First-principles data

At the GGA-PBEsol level, cubic perovskite KTO (at 2 GPa) shows an incompressibility of 213 GPa. Experimentally, KTaO3 (Pm-3m) at ambient pressure has a bulk modulus of 230 GPa.
At the PET-OMat-S (machine-learned potential) level, HfZrTi2N4 in P4/mmm shows a second-order elastic constant C44 of 110.2 GPa, a Poisson's ratio (Voigt–Reuss–Hill average) of 0.273, a longitudinal wave speed cL in a polycrystal of 7.420 km/s, a transverse acoustic velocity vT in polycrystalline form of 4.146 km/s and a ΘD (elastic) of 619.6 K.
According to r²SCAN, RhCu in Pmmn has a ΔEf of 0.1 eV/atom.
At the GFN1-xTB (tight binding) level, diamond-cubic Ge in Fd-3m shows an incompressibility of 69 GPa. Measurements on Ge (Fd-3m) find a bulk modulus of 75 GPa (diamond, 300 K).
At the GGA-PBEsol level, beta-HGaO2 shows a cell volume per atom of 8 Å3/atom. As measured, HGaO2 (Pnma) has a volume of 8.21 Å³/atom (303 K, diffraction).
At the GGA-PBEsol level, Zn2HgSeTe2 in I-4m2 shows a cell volume per atom of 28 Å3/atom.
At the PET-OMAD-S (machine-learned potential) level, LuAg2 in I4/mmm (remark: without LO-TO splitting) shows a highest optical phonon frequency at Γ of 137 1/cm.
At the PET-OMAD-S (machine-learned potential) level, KLuS2 in R-3m shows a shear modulus (VRH average) of 19.27 GPa, a Young's modulus (Voigt–Reuss–Hill average) of 50.33 GPa, a second-order elastic constant C11 of 68.04 GPa, a second-order elastic constant C12 of 35.24 GPa, a second-order elastic constant C13 of 28.74 GPa and a second-order elastic constant C33 of 67.68 GPa.
According to AM05, half-Heusler ZrCoSb has a cell volume per atom of 18 Å3/atom.
According to LDA, lithium fluoride (LiF) (remark: without LO-TO splitting) has a highest optical phonon frequency at Γ of 344 1/cm. In the lab, LiF (Fm-3m) shows a highest zone-centre phonon of 305.2 cm⁻¹.
According to GW (G₀W₀@PBE), ZnO in F-43m (+2% biaxial strain in the (001) plane) has a calculated energy band gap of 1.7 eV. As measured, unstrained ZnO (zinc blende, F-43m) has a band gap of 3.27 eV.
According to PET-OMAD-S (machine-learned potential), KO3Br in R3m has a second-order elastic constant C44 of 16.28 GPa, a Poisson's ratio (Voigt–Reuss–Hill average) of 0.183, a longitudinal wave speed cL in a polycrystal of 3.360 km/s, a transverse acoustic velocity vT in polycrystalline form of 2.092 km/s and a ΘD (elastic) of 267.8 K.
According to LDA, YAu2 in I4/mmm (on the lattice of ScAu2) has a lowest Γ-point phonon frequency excluding acoustic modes (imaginary reported as negative) of 122.7 1/cm.
At the AM05 level, K4HI3 in Pm-3m shows a ΔEf of -1.3 eV/atom.
According to GGA-PBEsol, pyrite-type OsS2 in Pa-3 has a cell volume per atom of 15 Å3/atom. Measurements on OsS2 (Pa-3) find a volume of 14.79 Å³/atom (diffraction).
At the PET-OMAD-S (machine-learned potential) level, rock-salt niobium monocarbide in Fm-3m shows a ΔEf of -0.6 eV/atom. In experiments on it, the formation enthalpy is -138.2 kJ/mol (NaCl type).